First-principles data

| Compound | Space group | System | Theory | Remark | Formation energy from the elements [eV atom⁻¹] | experimental value |
|---|---|---|---|---|---|---|
| BaCaIrGa | R3m, no. 160 | - | DFT-LDA | doubtful: it includes the strain energy of another functional's geometry | -0.38 | - |
| LaIrCoO6 | P312, no. 149 | - | r2SCAN meta-GGA | - | -1.78 | - |
| LaVO4 | P21/c | - | GGA-PBEsol | - | -3.07 | - |
| Hf2Rh | Fd-3m, no. 227 | - | vdW-DF3-opt2 | doubtful: it includes the strain energy of another functional's geometry | -0.60 | formation enthalpy -201 kJ/mol (give or take 0.016) |
| D024 ZrPd3 | - | - | SevenNet-l3i5 (machine-learned potential) | - | -0.80 | formation enthalpy -337.6 kJ/mol (powder, direct synthesis calorimetry) |
| Au5Ag2Cu | I4/mmm, no. 139 | - | BEEF-vdW | doubtful: it includes the strain energy of another functional's geometry | -0.01 | - |
| FeCo2Pt5Ni2 | P4/mmm, no. 123 | - | r2SCAN meta-GGA | - | -0.18 | - |
| ordered W0.5Mo0.5SeTe | Cm, no. 8 | ultrathin sheet, 1 layer | optB88-vdW | doubtful: it includes the strain energy of another functional's geometry | -0.21 | - |
| SrLa4Se5 | I4/mmm | - | PET-OMat-S (machine-learned potential) | - | -1.99 | - |
| TiNbMo4 | Cmmm | - | HSE06 hybrid DFT | doubtful: it includes the strain energy of another functional's geometry | -0.14 | - |
| TaWCr2 | P4/mmm | - | HSE06 hybrid DFT | - | 0.43 | - |
| Co2Zn2Ga | P4/mbm, no. 127 | - | HSE06 hybrid DFT | doubtful: it includes the strain energy of another functional's geometry | 0.20 | - |